Computed values

Ta [Im3̄m, #229], +1% biaxial strain parallel to (001), zero out-of-plane strain by r2SCAN -> phonon contribution to the basal-plane electrical resistivity at 300 K 15.76 μΩ·cm, c-axis resistivity due to electron-phonon scattering at 300 K 15.46 μΩ·cm, λep 1.062, electron mean free path at 300 K 3.147 nm [experimental value: unstrained Ta (Im-3m): resistivity = 13.1 μΩ cm (polycrystal, 293 K, handbook value), resistivity = 13.4 μΩ cm (293 K), electron–phonon coupling constant = 0.69 (empirical, from tunnelling or Tc measurements)]
cubic CTi, -0.8% equibiaxial strain in (001) by PBEsol -> phonon contribution to the basal-plane electrical resistivity at 300 K 11.54 μΩ·cm, c-axis resistivity due to electron-phonon scattering at 300 K 12.22 μΩ·cm, λep 0.192, electron mean free path at 300 K 23.34 nm [experimental value: unstrained CTi (Fm-3m): resistivity = 70 μΩ cm (ceramic, 293 K), resistivity = 52 μΩ cm]
GeHf₂ [I4/mcm, #140] by PBEsol -> phonon contribution to the basal-plane electrical resistivity at 300 K 35.32 μΩ·cm, c-axis resistivity due to electron-phonon scattering at 300 K 13.13 μΩ·cm, λep 0.272, electron mean free path at 300 K 9.025 nm [experimental value: resistivity = 40 μΩ cm (polycrystal, 293 K, four-probe)]
PW [P6₃/mmc, #194] by r2SCAN -> phonon contribution to the basal-plane electrical resistivity at 300 K 28.43 μΩ·cm, c-axis resistivity due to electron-phonon scattering at 300 K 13.07 μΩ·cm, electron mean free path at 300 K 5.408 nm [experimental value: PW (orthorhombic MnP-type (B31), Pnma): resistivity = 40 μΩ cm (single crystal, 295 K, four-probe resistivity)]
fluorite-type AuGa₂, -1.5% equibiaxial strain in (001) by PBEsol -> phonon contribution to the basal-plane electrical resistivity at 300 K 9.666 μΩ·cm, c-axis resistivity due to electron-phonon scattering at 300 K 8.896 μΩ·cm, λep 0.513, electron mean free path at 300 K 11.71 nm [experimental value: unstrained AuGa2 (Fm-3m): resistivity = 12.9 μΩ cm (293 K, quoted from Jan and Pearson); unstrained AuGa2 (fluorite, Fm-3m): electron–phonon coupling constant = 0.442 (single crystal, by McMillan's formula, from measured Tc, assuming mu* = 0.1)]
rock-salt AsSc, -2% equibiaxial strain in (001) by PBEsol -> phonon contribution to the basal-plane electrical resistivity at 300 K 11.99 μΩ·cm, c-axis resistivity due to electron-phonon scattering at 300 K 14.11 μΩ·cm, λep 0.118, electron mean free path at 300 K 29.09 nm [experimental value: unstrained AsSc (Fm-3m): resistivity = 219 μΩ cm (powder, 300 K, four-lead)]
Al2SbP [R-3m] by r2SCAN -> phonon contribution to the basal-plane electrical resistivity at 300 K 19.40 μΩ·cm, c-axis resistivity due to electron-phonon scattering at 300 K 22.33 μΩ·cm, λep 0.791, electron mean free path at 300 K 6.994 nm
Li3Ga2 [R-3m] by PBEsol -> phonon contribution to the basal-plane electrical resistivity at 300 K 10.52 μΩ·cm, c-axis resistivity due to electron-phonon scattering at 300 K 14.66 μΩ·cm, λep 0.343, electron mean free path at 300 K 13.36 nm
NiAs-type PtSn by r2SCAN -> phonon contribution to the basal-plane electrical resistivity at 300 K 6.164 μΩ·cm, c-axis resistivity due to electron-phonon scattering at 300 K 14.16 μΩ·cm, λep 0.364, electron mean free path at 300 K 14.39 nm
CN₂Ta₂Ti [P6̄m2, #187] by PBEsol (remark: doubtful) -> phonon contribution to the basal-plane electrical resistivity at 300 K 27.11 μΩ·cm
NiAs-type CuSn [P6₃/mmc, #194], +2% strain along [0001], no Poisson relaxation by PBEsol -> phonon contribution to the basal-plane electrical resistivity at 300 K 5.376 μΩ·cm, c-axis resistivity due to electron-phonon scattering at 300 K 7.205 μΩ·cm, λep 0.339, electron mean free path at 300 K 15.89 nm
HfTaN2 [P-3m1] by PBEsol (remark: doubtful) -> phonon contribution to the basal-plane electrical resistivity at 300 K 18.45 μΩ·cm, c-axis resistivity due to electron-phonon scattering at 300 K 40.91 μΩ·cm, λep 0.634, electron mean free path at 300 K 5.417 nm
gamma-CMo by r2SCAN -> phonon contribution to the basal-plane electrical resistivity at 300 K 7.824 μΩ·cm, c-axis resistivity due to electron-phonon scattering at 300 K 9.989 μΩ·cm, λep 0.182, electron mean free path at 300 K 22.67 nm [experimental value: CMo (fcc, Fm-3m): resistivity = 49 μΩ cm; CMo (hexagonal): resistivity = 50 μΩ cm; CMo (phase not stated): electron–phonon coupling constant = 0.67]
rutile-type IrO₂ by PBEsol -> phonon contribution to the basal-plane electrical resistivity at 300 K 6.949 μΩ·cm, c-axis resistivity due to electron-phonon scattering at 300 K 11.28 μΩ·cm, λep 0.156, electron mean free path at 300 K 16.31 nm [experimental value: resistivity = 28 μΩ cm (rutile, single crystal, in the basal plane, 300 K, resistivity), resistivity = 49 μΩ cm (rutile, single crystal, along c, 300 K, resistivity)]
AsNbSi [P4/nmm, #129], -3.6% equibiaxial strain in (001) by PBEsol (remark: doubtful: the k-mesh, or the interpolation on it, may be too coarse) -> phonon contribution to the basal-plane electrical resistivity at 300 K 24.02 μΩ·cm, c-axis resistivity due to electron-phonon scattering at 300 K 39.82 μΩ·cm, λep 0.149, electron mean free path at 300 K 19.15 nm [experimental value: unstrained AsNbSi (P4/nmm): resistivity = 410 μΩ cm (300 K)]
NiAs-type NiTe [P6₃/mmc, #194] by r2SCAN -> phonon contribution to the basal-plane electrical resistivity at 300 K 22.22 μΩ·cm, c-axis resistivity due to electron-phonon scattering at 300 K 15.51 μΩ·cm, λep 0.534, electron mean free path at 300 K 5.279 nm